Computed values

Calculations on CaRh3Sn2 (#191) with r2SCAN yield a formation energy of -0.57 eV per atom.

Calculations on ordered MoTe0.5Se1.5 (#156) with HSE06 yield a calculated least direct gap of 1.35 eV. In experiments on MoTe0.5Se1.5 (alloy, P63/mmc), the optical gap is 1.42 eV (1 layer, photoluminescence peak).

With r2SCAN, we obtain for Fe5Ga2Si (#12) a volume of 12.3 Å³ per atom.

Calculations on the (10-10) surface plane of Zr5AgBi3 (#193) with r2SCAN yield a surface energy of 1.06 J/m².

Calculations on YNi2P2 (#139) with PBEsol+DMFT at 600 K with a fixed double counting yield a magnetic ions' share of the states at the poorer edge of the gap by DMFT, taken as 0 if there is no gap or a wide band sets it of 0.00 %.

With HSE06, we obtain for c-boron phosphide a calculated least direct gap of 4.35 eV, a density of 3.00 g/cm³ and an energy above competing phases of -303 meV/atom. Experimentally, it has a density of 2.97 g/cm³ (cubic, theoretical density). Experimentally, BP (F-43m) has a smallest direct gap of 4.25 eV (film, photo- and electroreflectance).

Calculations on MgCN2 (I-42d) with G₀W₀@HSE06 yield a least direct gap by G0W0 from HSE06 of 7.48 eV and an excess of the least direct gap over the band gap by G0W0 from HSE06 of 0.26 eV.

With the RPA on formation and cohesion (on r2SCAN's orbitals), we obtain for full-Heusler ScPd2Sn (remark: from white Sn) a formation energy by the RPA of -0.95 eV per atom.

With r2SCAN, we obtain for RbKSiO3 (#40) a magnetic moment of 0.00 μB per atom.

With derived from the RPA on the volume (on r2SCAN's orbitals), we obtain for rubidium tungstate (#12) a density by the RPA of 5.02 g/cm³.

Calculations on NaTlS3 (#36) with r2SCAN+rVV10 yield a volume of 23.5 Å³ per atom.

With r2SCAN+rVV10, we obtain for the (112) surface plane of NaLa(CO3)2 (#26) a surface energy of 0.72 J/m².

Calculations on CuGaMo2O8 (#15) with HSE06 yield a calculated least direct gap of 1.43 eV and a calculated band gap with spin-orbit coupling of 1.20 eV.

Calculations on Ca7Ge3N2 (#65) with HSE06 yield a calculated band gap of 0.00 eV.

Calculations on LiCaSb (#216) with r2SCAN yield a density of 3.13 g/cm³, an energy above competing phases of 114 meV/atom and a cohesive energy of 3.07 eV/atom.

With AMSET (on r2SCAN's bands), we obtain for stannite Cu2CdSiTe4 a mobility of electrons in the cell of 529.1 cm²/(V s) and a mobility of holes in the cell of 164.5 cm²/(V s).

With r2SCAN, we obtain for Mn2VGa (#123) a volume of 13.9 Å³ per atom. Measurements on Mn2VGa (Fm-3m) find a volume of 14.15 Å³/atom (diffraction).

With r2SCAN+rVV10, we obtain for Rb2SnAs2Se6 (#147) a volume of 30.3 Å³ per atom.

Calculations on the (10-13) surface plane of MnFeGa (#194) with r2SCAN yield a surface energy of 1.66 J/m².

With PBEsol+DMFT at 600 K with a fixed double counting, we obtain for Co3Pt (#221) (double counting: fixed, bands: pbesol, kelvin: 600) a magnetic ions' share of the states at the poorer edge of the gap by DMFT, taken as 0 if there is no gap or a wide band sets it of 0.00 % and a mean lasting moment of the Co atoms by DMFT of 1.02 μB.

With r2SCAN, we obtain for the (100) surface plane of SiPN3 (#4) a surface energy of 1.72 J/m².

Calculations on the (001) surface plane of Mg3NbRh4 (#47) with r2SCAN yield a surface energy of 1.62 J/m².

With AFQMC on cohesion (against r2SCAN), we obtain for Rb2KAsF6 (Fm-3m) a correction by AFQMC to the cohesive energy of 0.00 eV per atom.

With r2SCAN, we obtain for Ag5V12O32 (#8) (remark: the magnetic order is undecided) a largest atomic moment of 0.17 μB, a magnetisation of 0.02 T, a size of the spin polarisation at Fermi level of 100 % and a lead of parallel spins over the best other order of 0.0 meV per magnetic atom.

Calculations on the (010) surface plane of Mn12Fe17 (#42) with r2SCAN yield a work function of 4.17 eV.

With r2SCAN+rVV10, we obtain for SrPd3O4 (#223) a volume of 12.3 Å³ per atom. Experiment gives SrPd3O4 (Pm-3n) a volume of 12.36 Å³/atom (diffraction).

With r2SCAN+U, we obtain for CaFeAs2O7 (#14) a density of 4.00 g/cm³ and an energy above competing phases of 19 meV/atom.

Calculations on Nb2BS (#194) with r2SCAN, harmonic yield a lowest optical phonon at Γ (negative if imaginary) by r2SCAN of 105 cm⁻¹, a highest phonon at Γ without the LO shift by r2SCAN of 664 cm⁻¹, a lowest phonon among the waves that double the cell (negative if imaginary) by r2SCAN of 66 cm⁻¹, a most imaginary phonon (negative, or 0 if there is none) by r2SCAN of 0 cm⁻¹, a top of the phonon spectrum by r2SCAN of 664 cm⁻¹ and a mean phonon frequency by r2SCAN of 320 cm⁻¹.

Calculations on Tm2Ni2Cd3 (#65) with r2SCAN yield a shear modulus of 26 GPa and a Young's modulus of 70 GPa.

With r2SCAN, we obtain for ScNi4Au (#216) (remark: the magnetic order is undecided) a largest atomic moment of 0.39 μB, a magnetisation of 0.19 T, a size of the spin polarisation at Fermi level of 63 % and a lead of parallel spins over the best other order of 1.6 meV per magnetic atom.

With r2SCAN+rVV10, we obtain for the (010) surface plane of FePt5 (#65) a work function of 5.44 eV.

With r2SCAN, we obtain for Ti4BN2 (#63) a magnetic moment of 0.00 μB per atom.